DFT results

We ran hybrid DFT (HSE06) on TiZr2HfO8 in Cmm2 ((001) biaxial strain, ε = -3%) and found that its computed direct gap Eg,dir is 4.409 eV. We ran RPBE on SnTi2Ba3O9 in Cmm2 and found that its computed direct gap Eg,dir is 2.172 eV. We ran GW (G0W0@PBE) on alpha-quartz-type beryllium difluoride ((0001) biaxial strain, ε = +0.75%) and found that its computed direct gap Eg,dir is 13.14 eV. We ran HSEsol on Ti3HfO8 in C222 and found that its computed direct gap Eg,dir is 3.680 eV. When AlN (F-43m) is measured, the smallest direct gap is 5.93 eV (film, spectroscopic ellipsometry). We ran GW (G0W0@PBE) on aluminium nitride in F-43m (under biaxial strain of +2% in the (111) plane, other dimensions fixed) and found that its computed direct gap Eg,dir is 5.244 eV. When ZnGeN2 (Pna21) is measured, the band gap is 3.4 eV (vapor-liquid-solid grown, photoluminescence). When orthorhombic zinc germanium dinitride (under biaxial strain of +2.4% in the (001) plane, other dimensions fixed) is calculated with DFT-PBE, the computed direct gap Eg,dir is 1.428 eV. When NbTaY2O8 in C2 (under uniaxial strain of -1.5% in the [010] direction) is calculated with HSE06@PBE, the computed direct gap Eg,dir is 5.920 eV. When sodium sulfhydrate in P2_1/m (+5.4% shear, axes [001] and [010]) is calculated with hybrid DFT (HSE06), the computed direct gap Eg,dir is 4.398 eV. We ran DFT (LDA) on PtHfS2Se2 in P3m1 and found that its computed direct gap Eg,dir is 0.973 eV. We ran DFT (r2SCAN) on SnPTe3 in P2_1/c and found that its computed direct gap Eg,dir is 0.767 eV. Experiment gives unstrained FeF2 (rutile, P42/mnm) an ordered moment of 4.05 μB (powder, for Fe, neutron diffraction). We ran r2SCAN0 on rutile iron difluoride in P4_2/mnm (uniaxially strained by +1% along [001], zero transverse strain) and found that its computed direct gap Eg,dir is 4.842 eV and its largest atomic spin magnetic moment is 3.763 μ_B. We ran LAK on Al3Ga2InN6 in P31m and found that its computed direct gap Eg,dir is 2.887 eV.